Simulation summary

Calculations on NbTaW2 in P4/mmm with DFT (PBEsol) yield a ΘD (elastic) of 299.9 K.
Calculations on CHfSiZr in P4/mmm with DFT (PBEsol) yield a ΘD (elastic) of 450.1 K.
Calculations on AlN3Sc2 in Immm with DFT (PBEsol) yield a ΘD (elastic) of 924.7 K.
Calculations on CdTe in Cmc21 with PET-OMAD-S (machine-learned potential) yield a ΘD (elastic) of 154.3 K. Experimentally, CdTe (F-43m) has a Debye temperature of 158 K (from elastic constants, from measured elastic constants).
With PET-OMAD-S (machine-learned potential), we obtain for Ag3Br4Rb in Pm-3m a ΘD (elastic) of 146.2 K.
Calculations on BiLi6Sb in P4/mmm ((1+1) SL) with DFT (PBEsol) yield a ΘD (elastic) of 302.8 K.
Calculations on marcasite iron disulfide with DFT (PBEsol) yield a ΘD (elastic) of 730.5 K. In experiments on FeS2 (phase not stated), the Debye temperature is 645 K (22 to 57 K, calorimetric, mean value fitted over temperature range).
Calculations on C2VW in P-4m2 with DFT (PBEsol) yield a ΘD (elastic) of 373.1 K.
Calculations on AlCuIr in P3m1 with DFT (PBEsol) yield a ΘD (elastic) of 374.4 K.
Calculations on MgSSe2Zn2 in I-4m2 with DFT (PBEsol) yield a ΘD (elastic) of 275.9 K.
Calculations on Lu2Si2O7 in C2/m with DFT (PBEsol) yield a ΘD (elastic) of 464.8 K.
With DFT (PBEsol), we obtain for WIr2Al in P4/mmm a ΘD (elastic) of 432.2 K.